| formula | symmetry | system | experiment | theory | remark | result |
|---|---|---|---|---|---|---|
| MgTe | Fm-3m | - | MgTe (P63mc): volume 32.42 Å³/atom (diffraction) | PBE+D3 | - | volume 26.7 Å3/atom |
| ordered SrHf0.5Zr0.5O3 | I4/m, no. 87 | -0.5% isotropic strain within the (001) plane | - | GGA-PBE | - | orientationally averaged effective hole mass (harmonic average) 2.333 m₀; strain energy Es 0.746 meV/atom; average in-plane stress (tensile positive) -1.434 GPa |
| Sc2InN3 | I4/mmm, no. 139 | - | - | GGA-PBEsol | - | shear modulus (VRH average) 131.9 GPa; VRH-averaged elastic modulus E 324.2 GPa; elastic constant C11 398.7 GPa; elastic constant C12 85.63 GPa; elastic constant C13 122.6 GPa |
| ordered Ga0.5Al0.5N | P3m1, no. 156 | - | - | r2SCAN meta-GGA | - | volume 10.9 Å3/atom |
| Sc4InN5 | R-3m | - | - | PET-MAD-S 1.6 (machine-learned potential) | - | formation energy -1.77 eV/atom |
| NdNi2Si2 | I4/mmm, no. 139 | - | - | PET-OMat-S (machine-learned potential) | - | formation energy -0.81 eV/atom |
| silicon(IV) oxide | C2, no. 5 | - | SiO2 (amorphous): electron mass 0.5 m_e (film, tunnelling effective mass, thermally grown thin oxide, Fowler-Nordheim tunnelling) | GGA-PBE | - | electron effective mass m* 0.58 m₀ |
| hexagonal-diamond germanium | P63/mmc, no. 194 | under biaxial strain of -2.4% in the (10-10) plane, other dimensions fixed | - | DFT-LDA | doubtful: the k-mesh, or the interpolation on it, may be too coarse | minimum optical phonon frequency ω_min at the Γ point (imaginary modes negative) 37.94 cm^-1 |
| Li4Au2GaPb | R3m | -3% biaxial strain in the (10-10) plane | - | GGA-PBEsol | - | near-Fermi-level density of states (DOS, window half-width ≈ 0.2 eV) 0.280 states/eV per atom |
| TiSi2C3 | P3m1, no. 156 | +3% uniaxial strain parallel to [0001] | - | GGA-PBE | doubtful: the k-points may have missed a band edge, or a crossing of bands | electron effective mass m* 1.17 m₀ |
| ordered Hf0.5Zr0.5N | P-6m2, no. 187 | P-6m2 configuration, 25% heteroatomic pairs | - | GGA-PBEsol | - | computed band gap 0.00 eV |
| NaYPd10 | P6/mmm, no. 191 | +1.6% uniaxial strain parallel to [0001] | - | SevenNet-l3i5 (machine-learned potential) | - | strain energy Es 2.618 meV/atom; axial stress under uniaxial loading (tensile positive) 2.854 GPa |
| ordered Ga0.25Al0.75N | Pm, no. 6 | -1% isotropic strain within the (010) plane | - | PBE+D4 | - | orientationally averaged effective hole mass (harmonic average) 0.678 m₀ |
| La5Sn3 | P63/mcm, no. 193 | lattice parameters set to La5Bi3 values | - | GGA-PBE | - | near-Fermi-level density of states (DOS, window half-width ≈ 0.4 eV) 1.212 states/eV per atom |
| ordered VW0.5Mo0.5S4 | P-6m2, no. 187 | - | - | rev-vdW-DF2 | - | net magnetization 0.12 μB per atom |
| Sn2InTaO6 | P4/mmm | - | - | MACE-MPA-0 (machine-learned potential) | - | volume 14.1 Å3/atom |